Computed values

Task: estimate the GGA-PBEsol result for a neutral hafnium monovacancy (V$_\text{Hf}$) (site 3 of 4) in monoclinic C$_{2}$Hf$_{3}$N$_{2}$Ti (C2/m, monoclinic) (48-atom simulation cell).
Answer: electronic density of states near the Fermi level (within about 0.4 eV) 0.234 states/eV per atom

Task: estimate the r2SCAN meta-GGA result for hexagonal AlHf$_{3}$N$_{2}$ (P6$_{3}$/mmc, hexagonal).
Answer: electronic density of states near the Fermi level (within about 0.4 eV) 0.338 states/eV per atom

Task: estimate the GGA-PBEsol result for monoclinic Mn$_{8}$TaZr$_{3}$ (Cm, monoclinic).
Answer: electronic density of states near the Fermi level (within about 0.4 eV) 1.281 states/eV per atom, spin polarisation of the electronic states near the Fermi level 18.94 % and maximum local spin moment 0.834 μB

Task: estimate the GGA-PBEsol result for tetragonal GeHf$_{2}$O$_{8}$Si (I$\bar{4}$m2, tetragonal).
Answer: average volume per atom 11.1 Å³/atom

Experimentally, AgGaS2 (I-42d) has a volume of 21.15 Å³/atom (diffraction).
Q: What does HSE06 hybrid DFT give for tetragonal silver gallium disulfide?
A: The average volume per atom is 21.7 Å³/atom.

Q: What does r²SCAN+SOC give for a (100)-oriented surface of tetragonal AuPSr (I$\bar{4}$m2, tetragonal) (6.4 Å slab)?
A: The workfunction is 3.48 eV.

Task: estimate the rMS-RPBEl result for monoclinic Se$_{7}$SiW$_{4}$ (Cm, monoclinic) (distant dopant pair) (remark: doubtful: the moment doesn't fit the electron count, so bands are partly filled on this k-mesh).
Answer: theoretical electronic gap between occupied and empty levels 0.000 eV

Q: What does N12 give for a gold-on-cobalt substitution (Au$_\text{Co}$) in B2 CoGa (site fraction 1/16)?
A: The substitution energy E$_{sub}$ is 1.76 eV.

Task: estimate the vdW-DF-cx result for a (11$\bar{2}$0)-oriented surface of trigonal InSnY (P3m1, trigonal) (9.1 Å slab) (remark: doubtful).
Answer: electronic density of states near the Fermi level (within about 0.2 eV) 0.278 states/eV per atom

Task: estimate the vdW-DF-cx result for cubic BaFeO$_{3}$ (Pm$\bar{3}$m, cubic) (remark: doubtful).
Answer: spin polarisation of the electronic states near the Fermi level -22.03 %

Q: What does DFT-LDA give for a (100)-oriented surface of tetragonal AsLaNiRhSn (P4/nmm, tetragonal) (6.4 Å slab) (remark: doubtful: it includes the strain energy of another functional's geometry)?
A: The surface energy per unit area is 1.30 J/m².

Q: What does r²SCAN+rVV10 give for a tellurium-on-sulfur substitution (Te$_\text{S}$) in monoclinic potassium dioxodithiomolybdate (C2/c, monoclinic) (site fraction 1/8)?
A: The substitution energy E$_{sub}$ is 1.31 eV.

Task: estimate the PBEsol+DMFT result for orthorhombic AlFe$_{2}$LaO$_{6}$ (Imm2, orthorhombic).
Answer: largest long-lived d-shell local moment in the paramagnetic state 4.665 μB and maximum short-time (τ = 0) d-shell moment 4.695 μB

Task: estimate the r2SCAN meta-GGA result for a neutral tin monovacancy (V$_\text{Sn}$) in hexagonal AuInSn (P6$_{3}$mc, hexagonal) (24-atom simulation cell).
Answer: mean radial displacement of the defect's first coordination shell (positive outward) -0.098 Å and maximum atomic displacement in the host lattice 0.236 Å

Q: What does BEEF-vdW give for monoclinic Ga$_{6}$S$_{2}$SeY$_{6}$ (C2/m, monoclinic) (remark: doubtful: it includes the strain energy of another functional's geometry)?
A: The E$_{mix}$ (ref. Y$_{2}$Ga$_{2}$Se and Y$_{2}$Ga$_{2}$S, both R$\bar{3}$m) is 3.258 meV per atom.

Q: What does HSE06 hybrid DFT give for a tellurium-on-sulfur substitution (Te$_\text{S}$) in tetragonal BiGaO$_{2}$S (P4mm, tetragonal) (site fraction 1/6)?
A: The theoretical largest E$_{g}$ near the Fermi energy is 1.980 eV and the theoretical electronic gap between occupied and empty levels is 1.980 eV.

In experiments on InAs (wurtzite, P63mc), the band gap is 0.44 eV (nanostructure, 300 K, polarized photocurrent spectroscopy).
Q: What does HSEsol give for wurtzite indium monoarsenide (P6$_{3}$mc, hexagonal)?
A: The theoretical largest E$_{g}$ near the Fermi energy is 0.566 eV and the theoretical electronic gap between occupied and empty levels is 0.566 eV.

Task: estimate the r2SCAN meta-GGA result for tetragonal Co$_{2}$NiY$_{3}$ (P4/mmm, tetragonal).
Answer: electronic density of states near the Fermi level (within about 0.2 eV) 0.413 states/eV per atom, spin polarisation of the electronic states near the Fermi level 31.98 % and maximum local spin moment 1.334 μB

Q: What does GGA-PBEsol give for a carbon-on-nitrogen substitution (C$_\text{N}$) (site 4 of 4) in trigonal N$_{3}$Ti$_{2}$Zr (P$\bar{3}$m1, trigonal) (site fraction 1/24)?
A: The substitution energy E$_{sub}$ is 2.02 eV.

Task: estimate the HSE06 hybrid DFT result for ScGeTe3 (P21/m).
Answer: theoretical energy band gap 0.00 eV

Q: What does GGA-PBEsol give for a thin film exposing the (0001) face of Cu$_{2}$Sn$_{3}$ (t ≈ 8 Å, outermost Cu atoms replaced with Ag)?
A: The mean nearest-neighbour (NN) spacing is 2.596 Å, the z$_{max}$ − z$_{min}$ of the atomic positions is 7.703 Å and the distance from a substituent to the closest unsubstituted atom of the slab is 2.523 Å.

Task: estimate the HSE06 hybrid DFT result for a bromine-on-iodine substitution (Br$_\text{I}$) (2-fold site) in a sheet of scandium oxyiodide (x_Br = 12.5%) (remark: doubtful).
Answer: ionization energy 6.39 eV

Task: estimate the r2SCAN meta-GGA result for orthorhombic Ga$_{2}$YZn$_{4}$ (Cmmm, orthorhombic).
Answer: average volume per atom 16.9 Å³/atom

Task: estimate the PET-MAD-S 1.6+D3(BJ) (machine-learned potential) result for the (110) surface of NaBaHgBi (F-43m) (8.5 Å film).
Answer: surface energy per unit area 0.49 J/m²

Q: What does r2SCAN meta-GGA give for Pb3Sn3S2Se4 (P-3m1)?
A: The average volume per atom is 27.4 Å³/atom.

Q: What does GAM give for a neutral nitrogen monovacancy (V$_\text{N}$) (4-fold site) in tetragonal Hf$_{4}$N$_{5}$ (I4/m, tetragonal) (36-atom cell, N-rich growth conditions) (remark: doubtful: it includes the strain energy of another functional's geometry)?
A: The defect formation enthalpy ΔH$_{f}$ is 2.69 eV.

Measurements on Si0.5Ge0.5 (alloy, amorphous) find an optical gap of 1.45 eV (film, hydrogenated a-Si,Ge:H, about 50 at.% Ge, glow discharge, Tauc plot).
Q: What does HSE06 hybrid DFT give for Sn substituting for Ge (site 2 of 3) in SiGe (C2) (1 in 15)?
A: The theoretical largest E$_{g}$ near the Fermi energy is 1.002 eV and the theoretical electronic gap between occupied and empty levels is 1.002 eV.

Task: estimate the HSE06 hybrid DFT result for a neutral phosphorus monovacancy (V$_\text{P}$) (next to 2 Al, 1 Ga and 1 In) in orthorhombic Al$_{2}$GaInP$_{4}$ (P222$_{1}$, orthorhombic) (32-atom simulation cell).
Answer: theoretical largest E$_{g}$ near the Fermi energy 1.025 eV and theoretical electronic gap between occupied and empty levels 0.000 eV

Task: estimate the HSE06 hybrid DFT result for a (10$\bar{1}$0)-oriented surface of hexagonal Al$_{5}$Si (P$\bar{6}$2m, hexagonal) (16.9 Å slab).
Answer: theoretical energy band gap 0.00 eV

Task: estimate the rev-vdW-DF2 result for a neutral tin monovacancy (V$_\text{Sn}$) in trigonal S$_{4}$SnW (P$\bar{3}$m1, trigonal) (48-atom simulation cell).
Answer: theoretical electronic gap between occupied and empty levels 0.000 eV

Q: What does HISS give for a (010)-oriented surface of monoclinic ordered In$_{0.4}$Al$_{0.6}$As (Cm, monoclinic) (8.3 Å slab)?
A: The theoretical direct band gap is 2.315 eV.

Q: What does PET-OMAD-S (machine-learned potential) give for the (110) surface of TiTa2C2 (C2/c) (13.3 Å film)?
A: The surface energy per unit area is 3.72 J/m².